DFT (r2SCAN) predicts that intermetallic IrRhPt10 (C2/m) ((001) biaxial strain, ε = +4.5%) (remark: without LO-TO splitting) has a highest zone-center phonon of 186 cm⁻¹.

DFT (r2SCAN) predicts that zinc-blende GaSb (F-43m) (+3.6% shear strain between [001] and [110]) (remark: without LO-TO splitting) has a highest zone-center phonon of 227 cm⁻¹. As measured, unstrained GaSb (zinc blende, F-43m) has a highest zone-centre phonon of 225.6 cm⁻¹ (Raman scattering).

DFT (LDA) gives B2Al4P5As (P3m1) a volume of 17.5 Å³ per atom.

HISS+SOC predicts that CaCdSi (P4/nmm) has a volume of 23.3 Å³ per atom.

r²SCAN+rVV10 predicts that h-boron nitride (P63/mmc) (P = 2 GPa) has a change in volume of -4.136 %.

hybrid DFT (HSE06) gives hcp aluminium (ε = +1.6% along [0001], all other strain components zero) (remark: without LO-TO splitting) a highest zone-center phonon of 290 cm⁻¹.

DFT (r2SCAN) gives Cd2GeO4 (cadmium orthogermanate) (I-42m) (remark: without LO-TO splitting) a highest zone-center phonon of 749 cm⁻¹.

HSE12 gives Mg2CdO3 (P-3m1) (at 6 GPa) a calculated smallest direct gap of 4.538 eV.

rVV10 gives cadmium zinc arsenide (CdZn2As2) (R-3m) a volume of 22.2 Å³ per atom.

SG4 gives intermetallic Zr2InSn (P4/mmm) (remark: without LO-TO splitting) a highest zone-center phonon of 203 cm⁻¹.

CHGNet 0.3.0+D3(BJ) (machine-learned potential) predicts that Kr (krypton) (Pm-3n) (P = 6 GPa) has a lowest optical phonon at the zone centre (negative if imaginary) of 12.70 cm⁻¹.

optB88-vdW gives C5H3ClN2O2 (P1) (P = 4 GPa) a volume of 9.5 Å³ per atom. Experimentally, C5H3ClN2O2 (P1) at ambient pressure has a volume of 11.50 Å³/atom (100 K, diffraction).

Stillinger-Weber (force field) predicts that Cd3ZnTe4 (Pmm2) has an elastic Debye temperature of 193.5 K.

DFT (r2SCAN) gives ScTiCu4GeAl (P4/mmm) a formation energy of -0.32 eV per atom.

DFT (r2SCAN) predicts that intermetallic ZrPtZn2 (F-43m) has a calculated band gap of 0.00 eV.

MACE-MPA-0 (machine-learned potential) predicts that intermetallic ZrNi6Al (P4/mmm) (biaxially strained by +3% in the (110) plane, cell otherwise fixed) (remark: without LO-TO splitting) has a highest zone-center phonon of 252 cm⁻¹.

HISS predicts that gadolinium silver oxide (GdAgO) (P4/nmm) (remark: without LO-TO splitting) has a highest zone-center phonon of 526 cm⁻¹.

MACE-MPA-0 (machine-learned potential) gives PbZnSn2Se4 (Pmmm) a volume of 26.1 Å³ per atom.

DFT-PBEsol predicts that Yb2BiTe (R-3m) has an elastic constant C44 of 41.08 GPa, a Poisson's ratio (Hill average) of 0.288, a longitudinal speed of sound in a polycrystal of 2.774 km/s, a transverse speed of sound in a polycrystal of 1.513 km/s and an elastic Debye temperature of 161.5 K.

DFT (r2SCAN) predicts that Hf2Ge2SeS (P4mm) has a highest zone-centre vibration of the computed cell of 273.8 cm⁻¹ and an energy of mixing from HfGeSe and HfGeS in the P4/nmm structure of 12.04 meV/atom.

DFT (r2SCAN) predicts that YMg3Pt4Sb4 (P-43m) has an elastic Debye temperature of 252.5 K.

DFT-PBEsol gives NbAs (niobium monoarsenide) (I41md) ((100) biaxial strain, ε = -1.2%) a volume of 16.9 Å³ per atom. Experimentally, unstrained NbAs (I41md) has a volume of 17.39 Å³/atom (diffraction).

DFT-PBEsol predicts that Li2SiS3 (Cc) has a calculated smallest direct gap of 3.102 eV.

r²SCAN+D3(BJ)+SOC gives W3NbS2Se6 (P3m1) a density of states within about 0.4 eV of the Fermi level of 0.212 states/eV per atom.